Computed values

[r2SCAN+U] MnNbF6 (Fm-3m): V/N = 17.1 Å3/atom [experiment: MnNbF6 (R-3): volume = 15.07 Å³/atom (4 K, diffraction)]
[r2SCAN] AgHf4Ir (P4/mmm, No. 123): V/N = 19.6 Å3/atom
[r2SCAN+rVV10] LaTh3N4 (Cmmm): V/N = 17.4 Å3/atom
[r2SCAN] Fe6Ga2N (P4/mmm, No. 123): V/N = 11.6 Å3/atom